DFT results

## ordered SnSe₁.₂₅S₀.₇₅ in Cm, monoclinic, uniaxial [001] strain of +4.5%
PBE+D3(BJ) results
first-shell S bond distance (max.): 2.619 Å
⟨ε⊥⟩: -0.373 %

## ordered Sn₀.₁Si₀.₄Ge₀.₅ in R3m, rhombohedral, under biaxial strain of -2% in the (0001) plane
GGA-PBEsol results
cell volume per atom: 21.9 A^3/atom

## fcc nickel, uniaxial [001] strain of +1.6%
EAM (force field) results
cell volume per atom: 10.9 A^3/atom
experimental value: unstrained Ni (Fm-3m): volume = 10.94 Å³/atom (diffraction)

## CdMn₂Te₃ in P3m1, trigonal, uniaxial [0001] strain of -1%
GGA-PBE results
cell volume per atom: 25.4 A^3/atom

## CdZn₃STe₃ in Pm, monoclinic, (001) biaxial strain, ε∥ = +2%, ε⊥ = 0
GGA-PBE results
⟨σ∥⟩ (tension positive): 1.826 GPa

## Sr₃GaVO₇ in I4mm, tetragonal
r²SCAN results
magnetic moment: 0.00 Bohr magnetons per atom

## stumpflite (PtSb), under biaxial strain of +2% in the (0001) plane
r²SCAN results
unit-cell edge length a: 4.259 Å
c-axis lattice parameter: 5.446 Å
calculated density: 12.30 g cm⁻³
mean NN distance: 2.767 Å
d_min(Sb–first shell): 2.811 Å
first-shell Sb bond distance (max.): 2.811 Å
experimental value: unstrained PtSb (NiAs type, P63/mmc): a = 4.13, c = 5.472 Å

## AlBP₂ in P3m1, trigonal
GGA-PBEsol results
cell volume per atom: 15.8 A^3/atom

## ordered CGe₀.₆Si₀.₄ in Cm, monoclinic
PET-MAD-S 1.6 (machine-learned potential) results
lowest optical phonon frequency at Γ (imaginary shown as negative): 162.5 cm^-1

## WMoP₂I₂ in Pmc2₁, orthorhombic, under biaxial strain of -4.5% in the (010) plane
rev-vdW-DF2 results
cell volume per atom: 20.7 A^3/atom

## defect chalcopyrite mercury gallium selenide, uniaxial [001] strain of +1.5%, laterally clamped
GGA-PBE results
CBM effective mass: 0.11 m0

## YScGaN₃ in P3m1, trigonal
LDA results
harmonic mean of the directional hole effective masses: 0.623 m0

## MnFe₂Co₈Ni in Cmm2, orthorhombic
MEAM (force field) results
lowest optical phonon frequency at Γ (imaginary shown as negative): 137.2 cm^-1

## 1T-FeCl2 in P-3m1, started as C2/m
LDA (VWN) results
remark: doubtful: it includes the strain energy of another functional's geometry
total-energy difference E − E_R-3m: -0.14 meV per atom

## ordered Ge₀.₂₅Si₀.₇₅ in R3, rhombohedral
GFN1-xTB (tight binding) results
cell volume per atom: 22.6 A^3/atom

## Zn₂SnGeO₆ in R3, rhombohedral, uniaxial [0001] strain of +1.5%
GGA-PBEsol results
remark: doubtful
harmonic mean of the directional hole effective masses: 2.261 m0

## rock-salt scandium nitride
GGA-PBE results
unit-cell edge length a: 4.518 Å
calculated density: 4.246 g cm⁻³
mean NN distance: 2.259 Å
d_min(N–first shell): 2.259 Å
first-shell N bond distance (max.): 2.259 Å
experimental value: a = 4.501 Å (rock-salt, relaxed), density = 4.21 g/cm³ (B1)

## In2AlGaAs3Sb in Amm2, Amm2 order with 100% unlike pairs
PET-MAD-S 1.6 (machine-learned potential) results
isotropic shear modulus μ (Hill approximation): 29.53 GPa
modulus of elasticity (Hill average): 75.29 GPa
highest Γ-point phonon frequency of the simulation cell: 321.0 cm^-1
energy difference ΔE with respect to the Pmm2 ordered configuration: 11.32 meV per atom
Poisson's ratio from the Hill-averaged bulk and shear moduli: 0.275
HV (empirical estimate): 4.459 GPa

## Co₃Ni₂Si₁₀ in Immm, orthorhombic, under biaxial strain of -1% in the (001) plane
r²SCAN results
electronic DOS in a window of about ±0.4 eV centered on the Fermi energy: 0.193 states/eV per atom
elastic strain energy: 2.999 meV per atom
⟨σ∥⟩ (tension positive): -3.742 GPa

## ZrTiNb₂N₄ in C2/m, monoclinic
GGA-PBE results
d_min(Ti–first shell): 2.142 Å
first-shell Ti bond distance (max.): 2.228 Å

## HfSSe in P3m1, +0.5% biaxial strain in the (0001) plane
vdW-DF results
elastic strain energy: 0.537 meV per atom
⟨σ∥⟩ (tension positive): 0.662 GPa

## CsCl-type LuCd in Pm-3m, cubic
r²SCAN results
cell volume per atom: 24.3 A^3/atom

## CuZr in Pm-3m, cubic
r²SCAN results
remark: doubtful: the average over energy may be far from the value at the Fermi level itself, and can even change the other way
electronic DOS in a window of about ±0.2 eV centered on the Fermi energy: 1.363 states/eV per atom

## Ti₂W₅ in Fmmm, orthorhombic
EAM (force field) results
bulk modulus B: 221 GPa